Computed values

## LaCrO4 in I41/a
DFT (r2SCAN) results
volume: 13.4 Å³ per atom

## Hf3C2 in R-3m
DFT (r2SCAN) results
density of states within about 0.2 eV of the Fermi level: 0.470 states/eV per atom
Drude plasma energy (mean over directions): 3.614 eV
Drude plasma energy (in the basal plane): 3.860 eV
Drude plasma energy (along c): 3.062 eV
resistivity times mean free path, ρλ (mean over directions): 16.57 10⁻¹⁶ Ω m²
resistivity times mean free path, ρλ (in the basal plane): 14.45 10⁻¹⁶ Ω m²

## Cu2HgSnTe4 in I-42m
vdW-DF2 results
volume: 34.7 Å³ per atom

## ZrCoNiSi2 in I-4m2, +1% [001] uniaxial strain
AM05 results
net magnetic moment: 0.00 μB per atom

## half-Heusler ScPtSb in F-43m, -1% biaxial strain in the (110) plane
PET-MAD-S 1.6 (machine-learned potential) results
mean lattice thermal conductivity at 300 K: 13.65 W/(m K)
mean lattice thermal conductivity at 300 K with a single isotope of each element: 13.74 W/(m K)

## CaLaSbTe in R3m
PET-OMAD-S (machine-learned potential) results
elastic constant C44: 31.16 GPa
Poisson's ratio (Hill average): 0.309
longitudinal speed of sound in a polycrystal: 3.458 km/s
transverse speed of sound in a polycrystal: 1.818 km/s
elastic Debye temperature: 188.8 K

## B3As2Sb in P3m1
RPA@r2SCAN results
formation energy: 0.03 eV per atom

## KNaTl2I4 in P2/m, +1.5% uniaxial strain along [100]
DFT (LDA) results
energy relative to the unstrained cell: 0.324 meV/atom
uniaxial stress, positive in tension: 0.197 GPa

## K3MgCuBiO6 in C2
DFT-PBEsol results
lowest optical phonon at the zone centre (negative if imaginary): -91.33 cm⁻¹

## MgNb2B6 in P6/mmm
HSEsol results
volume: 9.0 Å³ per atom

## KCO2H in Cmcm
DFT-PBEsol results
formation energy: -1.33 eV per atom
experiment: formation enthalpy = -679.7 kJ/mol (298.15 K, critically evaluated thermochemical data)

## AgLiSn2Br6 in R3
r2SCAN+D3(BJ)-ATM results
remark: without LO-TO splitting
highest zone-center phonon frequency: 220 cm⁻¹